First-principles data

ordered In0.5Ga0.5F3 [R-3] | G0W0@r2SCAN | theoretical E_g^QP (G₀W₀) 9.19 eV
rubidium magnesium zinc arsenide (Rb3Mg2ZnAs3) [Pmmn] | G0W0@r2SCAN | theoretical E_g^QP (G₀W₀) 1.95 eV
calcite-type AlBO3 [R-3c] | G0W0@r2SCAN | theoretical E_g^QP (G₀W₀) 9.46 eV
Na2Sr7O8 [P-3m1] | G0W0@r2SCAN | theoretical E_g^QP (G₀W₀) 5.19 eV
Ruddlesden–Popper Sr3Ti2O7 | G0W0@r2SCAN | theoretical E_g^QP (G₀W₀) 3.84 eV [measured: band gap = 3.44 eV (powder, 295 K, diffuse reflectance)]
ordered Cs0.5K0.5Se [Pmc2_1] | G0W0@r2SCAN | theoretical E_g^QP (G₀W₀) 3.06 eV
tantalum molybdenum rhenium oxide (Ta4Mo2Re2O23) [R32] | G0W0@r2SCAN | theoretical E_g^QP (G₀W₀) 2.31 eV
cesium gold iodide (Cs3AuI2) [P4/mmm] | G0W0@r2SCAN | theoretical E_g^QP (G₀W₀) 4.40 eV
Nd2NI3 [C2/m] | G0W0@r2SCAN (remark: 4f levels left out) | theoretical E_g^QP (G₀W₀) 2.45 eV
gallium aluminum sulfide (GaAlS3) [P-3m1] | G0W0@r2SCAN | theoretical E_g^QP (G₀W₀) 3.34 eV
InClF2 [C2221] | G0W0@r2SCAN | theoretical E_g^QP (G₀W₀) 5.63 eV
Ga2AlGe3As3O18 [P321] | G0W0@r2SCAN | theoretical E_g^QP (G₀W₀) 3.30 eV
bismuth vanadium tungsten oxide (BiVWO7) [P2_1] | G0W0@r2SCAN | theoretical E_g^QP (G₀W₀) 2.94 eV
CsIrAs2Se6 [C2/m], against: InP | G0W0@r2SCAN | theoretical E_g^QP (G₀W₀) 1.11 eV
HgGaS2Cl [I-42d] | G0W0@r2SCAN | theoretical E_g^QP (G₀W₀) 2.86 eV
LiGeSeS [P-1], against: water | G0W0@r2SCAN | theoretical E_g^QP (G₀W₀) 2.86 eV
LiPtAsS2 [P2_1], against: InP | G0W0@r2SCAN | theoretical E_g^QP (G₀W₀) 2.56 eV
paraelectric LN | G0W0@r2SCAN | theoretical E_g^QP (G₀W₀) 4.03 eV [measured: LiNbO3 (R3c): band gap = 4.0 eV (approximate)]
ordered Cs2Ba0.5Sr0.5ThO4 [C2/m] | G0W0@r2SCAN | theoretical E_g^QP (G₀W₀) 4.24 eV
titanium tin molybdenum oxide (TiSnMoO7) [P2_1/m] | G0W0@r2SCAN | theoretical E_g^QP (G₀W₀) 3.65 eV
GaTi4Ge2SbO16 [Pmma] | G0W0@r2SCAN | theoretical E_g^QP (G₀W₀) 1.85 eV
ordered W0.5Mo0.5O3 [P2_1/c] | G0W0@r2SCAN | theoretical E_g^QP (G₀W₀) 3.28 eV
FrLiAl4Sb2Te4 [I-4m2] | G0W0@r2SCAN | theoretical E_g^QP (G₀W₀) 2.24 eV
AlGeAsO6 [P4_2nm] | G0W0@r2SCAN | theoretical E_g^QP (G₀W₀) 4.86 eV